Simulation summary

Within PET-MAD-S 1.6+D3(BJ) (machine-learned potential), TiSiC2 (space group P63mc) (+0.8% biaxial strain in the (11-20) plane) is found to have a mean atomic volume of 12 Å³ per atom.

Within SevenNet-0 (machine-learned potential), PtPdSi (space group F-43m, cubic) is found to have a K_0 of 180 GPa.

Within GFN1-xTB (tight binding), CoNi4Si10 (space group Immm) (+1% uniaxial strain along [001]) is found to have an elastic strain energy of 0.266 meV atom⁻¹ and a uniaxial stress (tension positive) of 0.623 GPa.

Au4TiS4 (space group I-42m) was studied in DFT (PBE), where its mean atomic volume equals 22 Å³ per atom.

MnFe4Co3 (space group Cmm2, orthorhombic) (-0.75% biaxial strain parallel to (001)) was studied in DFT (PBE), where its lattice parameter along the a axis equals 2.789 Å, its unit-cell edge length b equals 4.005 Å, its unit-cell edge length c equals 16.17 Å, its volumetric mass density equals 8.368 g cm⁻³, its average nearest-neighbour interatomic distance equals 2.440 Å and its smallest first-neighbour distance of iron equals 2.440 Å.

Sc3Co2Ge3 (space group Cmcm) (-2% biaxial strain in the (001) plane) was studied in DFT (r2SCAN), where its calculated E_gap equals 0.0 eV.

Within MACE-MPA-0+D3(BJ) (machine-learned potential), SnGeSi2O8 (space group Cmm2, orthorhombic) (remark: without LO-TO splitting) is found to have an ω_max(Γ) of 891 cm-1.

LiTaO3 (space group Cmcm, orthorhombic) was studied in DFT (PBE) (remark: doubtful: it includes the strain energy of another functional's geometry), where its heat of formation equals -2.6 eV/atom. As measured, LiTaO3 (hexagonal, R3c) has a formation enthalpy of -1419.2 kJ/mol (298 K).

Within rev-vdW-DF2, TiSiP2I2 (space group Pm) (at 2 GPa) is found to have a density of electronic states g(E) within roughly 0.2 eV on either side of the Fermi level of 0.335 states/eV per atom.

wurtzite CdTe (space group P63mc, hexagonal) was studied in revPBE, where its G_Hill equals 13.09 GPa, its Young's modulus E in the Hill approximation equals 34.54 GPa, its single-crystal elastic constant C11 equals 50.42 GPa, its single-crystal elastic constant C12 equals 25.11 GPa and its single-crystal elastic constant C13 equals 19.30 GPa. Measurements on CdTe (F-43m) find a shear modulus of 14.2 GPa and a Young's modulus of 36.5 GPa.

ordered Sn0.5Si0.5O2 (space group C2, monoclinic) was studied in MS2 (remark: doubtful: it includes the strain energy of another functional's geometry), where its heat of formation equals -2.2 eV/atom.

Within DFT (PBE), GeZrO4 (space group P21/m, monoclinic) is found to have a volumetric mass density of 5.261 g cm⁻³, an average nearest-neighbour interatomic distance of 1.857 Å, a lattice parameter along the a axis of 5.628 Å, a unit-cell edge length b of 3.715 Å, a unit-cell edge length c of 7.042 Å and a lattice parameter β (conventional cell) of 102.3 °.

CoNiSi4 (space group R-3m) (+3% uniaxial strain along [0001], other dimensions held) was studied in DFT (PBEsol) (remark: doubtful), where its uniaxial stress (tension positive) equals 8.394 GPa.

Within DFT (PBEsol), Sr2AlMnO5F (space group Pmmm) (remark: not the ground state; doubtful) is found to have a density of electronic states g(E) within roughly 0.2 eV on either side of the Fermi level of 0.080 states/eV per atom and a spin polarization near E_F of 77.41 %.

MnRuAs (space group P-62m, hexagonal) was studied in MACE-MPA-0 (machine-learned potential), where its mean atomic volume equals 15 Å³ per atom. In experiments on it, the volume is 14.76 Å³/atom (diffraction).

VMo3N2 (space group C2/m, monoclinic) was studied in DFT (PBE), where its heat of formation equals -0.5 eV/atom.

Mo3Al8 (space group C2/m) (-3% uniaxial strain along [010], other dimensions held) was studied in SevenNet-0 (machine-learned potential), where its elastic strain energy equals 6.619 meV atom⁻¹ and its uniaxial stress (tension positive) equals -4.818 GPa.

Within DFT (PBEsol), Hf2TiO6 (space group P-3m1, trigonal) (at the lattice parameters of Hf2ZrO6) is found to have a calculated E_g (direct) of 1.844 eV.

WNi2Al (space group Fm-3m, cubic) (under an applied pressure of 8 GPa) was studied in EAM (force field) (remark: without LO-TO splitting), where its ω_max(Γ) equals 309 cm-1.

Within PBE+rVV10L, PbSi5N8 (space group F-43m, cubic) is found to have a calculated E_gap of 2.2 eV.

GaScO3 (space group C2/m, monoclinic) was studied in DFT (PBEsol), where its volumetric mass density equals 4.936 g cm⁻³, its average nearest-neighbour interatomic distance equals 1.951 Å, its lattice parameter along the a axis equals 11.05 Å, its unit-cell edge length b equals 3.068 Å, its unit-cell edge length c equals 6.688 Å and its lattice parameter β (conventional cell) equals 105.1 °.

Within DFT (r2SCAN), tetragonal ZrOS (space group P4/nmm) (+3% uniaxial strain along [110]) is found to have a mean atomic volume of 14 Å³ per atom. In the lab, unstrained ZrOS (P213) shows a volume of 15.40 Å³/atom (diffraction).

Within DFT (LDA), 2H-GaP (+0.75% biaxial strain parallel to (0001)) is found to have an electron effective mass of 0.17 m₀. As measured, GaP (F-43m) has an electron mass of 0.25 m_e (n-type, cyclotron mass, B along [100], pulsed-field cyclotron resonance).

CdHgZn2S4 (space group Cm, monoclinic) was studied in PBE0@PBE, where its calculated E_gap equals 2.5 eV.

Within PBE0, Sc2TaNbO8 (space group I-4, tetragonal) (-3% biaxial strain parallel to (001)) is found to have a calculated E_gap of 5.9 eV.

Within DFT (PBE), MgHfO3 (space group C2/m, monoclinic) (at the lattice parameters of MgTiO3) is found to have a calculated E_g (direct) of 4.045 eV.

MnCoNi6 (space group P4/mmm) (+1.6% biaxial strain in the (001) plane) was studied in PET-OMat-S (machine-learned potential), where its mean atomic volume equals 11 Å³ per atom.

AuZn2 (space group I4/mmm, tetragonal) ([110] axis strained uniaxially by +1.5%) was studied in vdW-DF-cx (remark: without LO-TO splitting), where its ω_max(Γ) equals 225 cm-1.

monoclinic HfO2 (space group P21/c) (+3.6% shear strain between [001] and [010]) was studied in DFT (PBE), where its electron effective mass equals 1.47 m₀.

Sc5In2N7 (space group C2/m, monoclinic) (-0.8% biaxial strain parallel to (010)) was studied in DFT (PBEsol), where its elastic strain energy equals 2.221 meV atom⁻¹ and its mean in-plane stress σ_∥ (positive = tensile) equals -3.662 GPa.

Within DFT (PBE), SnSi2C3 (space group Imm2, orthorhombic) (remark: doubtful) is found to have a hole effective mass m_h* harmonically averaged over directions of 0.661 m₀.

Ta5WN6 (space group R3) (at 6 GPa) was studied in DFT (PBE) (remark: doubtful), where its density of electronic states g(E) within roughly 0.4 eV on either side of the Fermi level equals 0.378 states/eV per atom.